Calculated properties

Calculations on half-Heusler TiPtSn [F-43m] (-1.5% biaxial strain in the (001) plane) with DFT-PBEsol yield a calculated smallest direct gap of 1.528 eV.
With DFT-HSE06, we obtain for palladium diphosphide (PdP2) [C2/c] (remark: doubtful) a calculated smallest direct gap of 1.380 eV.
Calculations on La3YO6 [P3m1] (+1% biaxial strain in the (0001) plane) with HSEsol yield a calculated smallest direct gap of 5.410 eV.
Calculations on ordered In0.5Al0.5As0.5P0.5 [Pmm2] (uniaxial ε_[100] = +2%, ε⊥ = 0) with DFT-PBEsol yield a calculated smallest direct gap of 0.757 eV.
Calculations on LiBiI4 [Imma] (biaxially strained by -1% in the (001) plane) with DFT-r2SCAN yield a calculated smallest direct gap of 2.192 eV.
Calculations on cubic silver oxide with GW (G0W0@PBE) (remark: doubtful: the k-mesh, or the interpolation on it, may be too coarse) yield a calculated smallest direct gap of 1.097 eV. When it is measured, the band gap is 1.4 eV (direct, approximate).
With r2SCAN+rVV10, we obtain for boron phosphide (BP) [P-6m2] (initial space group P-6m2) a calculated smallest direct gap of 0.970 eV. Experiment gives BP (F-43m) a smallest direct gap of 4.25 eV (film, photo- and electroreflectance).
Calculations on KNbSe3 [R3m] with WC (remark: doubtful: the gap is so narrow that the bands may be crossed or inverted) yield a calculated smallest direct gap of 0.641 eV.
With GW (G0W0@PBEsol), we obtain for magnesium germanium nitride (MgGeN2) [R3m] a calculated smallest direct gap of 1.345 eV. Experimentally, MgGeN2 (Pna21) has a band gap of 4.28 eV (film, optical transmittance).
With HSE06@PBE, we obtain for aluminum nitride (AlN) [P63/mmc] a calculated smallest direct gap of 3.831 eV. In experiments on AlN (F-43m), the smallest direct gap is 5.93 eV (film, spectroscopic ellipsometry).
Calculations on GeSiN2O [Cc] with HSE06@PBE yield a calculated smallest direct gap of 5.434 eV.
Calculations on ordered Mg0.5Zn0.5S0.25Te0.75 [Pmm2] with HSE06@PBE yield a calculated smallest direct gap of 2.011 eV.
With DFT (LDA), we obtain for tantalum pentoxide (Ta2O5) [Cmmm] (uniaxial ε_[010] = +2%, ε⊥ = 0) a calculated smallest direct gap of 2.750 eV. Measurements on unstrained Ta2O5 (Amm2) find a band gap of 4.0 eV (powder, diffuse reflectance).
Calculations on Cd2ZnTe3 [Cm] (+1% uniaxial strain along [001]) with HSE06@PBE yield a calculated smallest direct gap of 1.280 eV.
Calculations on ordered MoS0.5SeTe0.5 [P21/m] (under biaxial strain of +2.4% in the (001) plane, other dimensions fixed) with PBE+D3(BJ) yield a calculated smallest direct gap of 1.161 eV.
With BLYP+D4, we obtain for cubic LaAlO3 [Pm-3m] (+1.5% biaxial strain in the (001) plane) a calculated smallest direct gap of 3.622 eV. Experimentally, unstrained LaAlO3 (R-3c) has a band gap of 5.6 eV (single crystal, optical measurement).
Calculations on ordered Ga0.5Al0.5P0.5Sb0.5 [Pmm2] with rev-vdW-DF2 yield a calculated smallest direct gap of 0.325 eV.
Calculations on Sn2TiS6 [C2/m] with WC (remark: doubtful: the gap is so narrow that the bands may be crossed or inverted) yield a calculated smallest direct gap of 0.459 eV.
Calculations on CdP2O6 [C2/c] with PBE0@PBE yield a calculated smallest direct gap of 6.538 eV.
With DFT-r2SCAN, we obtain for ordered NaCl0.75Br0.25 [I4/mmm] a calculated smallest direct gap of 5.496 eV.
Calculations on ordered In0.5Ga0.5Se [P-6m2] (biaxially strained by -1.6% in the (0001) plane) with PBE+D3(BJ) yield a calculated smallest direct gap of 0.772 eV.
With GW (G0W0@PBE), we obtain for gallium nitride (GaN) [P63/mmc] a calculated smallest direct gap of 2.826 eV. As measured, GaN (hexagonal, P63mc) has a band gap of 3.4 eV.
Calculations on ordered Sn0.25Si0.75O2 [Immm] with PBE+D3 yield a calculated smallest direct gap of 3.110 eV.
With GLLB-SC, we obtain for ordered Cd0.5Zn0.5S [P3m1] a calculated smallest direct gap of 2.748 eV.
With HSE06+D3(BJ), we obtain for zinc metavanadate (ZnV2O6) [C2] (10 GPa) a calculated smallest direct gap of 3.563 eV. Experimentally, ZnV2O6 (C2/m) at ambient pressure has a smallest direct gap of 2.6 eV (powder, diffuse reflectance).
With revTPSS, we obtain for SrPbTi2O6 [Pmm2] (same cell size and shape as BaPbTi2O6) a calculated smallest direct gap of 2.298 eV.
With DFT-HSE06, we obtain for MgC2 [C2/c] a calculated smallest direct gap of 4.795 eV.
Calculations on orthorhombic zinc silicon nitride (uniaxial strain ∥ [001]: -2%) with GLLB-SC yield a calculated smallest direct gap of 5.505 eV.
Calculations on LiFeN [P63mc] (uniaxial strain ∥ [0001]: +1.5%) with GW (G0W0@PBE) yield a calculated smallest direct gap of 0.675 eV.
Calculations on cubic strontium magnesium tungstate with HSEsol yield a calculated smallest direct gap of 4.184 eV. Experiment gives Sr2MgWO6 (I4/m) an optical gap of 3.6 eV (onset of absorption, approximate).
Calculations on ordered Ga0.75Al0.25P0.875As0.125 [P3m1] with HSE06@PBE yield a calculated smallest direct gap of 2.120 eV.
Calculations on ordered Ga0.6Al0.4Sb [R3m] (uniaxial strain ∥ [1-100]: -1.5%) with DFT-PBEsol yield a calculated smallest direct gap of 0.226 eV. Measurements on Ga0.6Al0.4Sb (alloy, F-43m) find a band gap of 1.16 eV (300 K, cast ingot, p-type 8.6e17 to 2.8e18 cm-3, optical).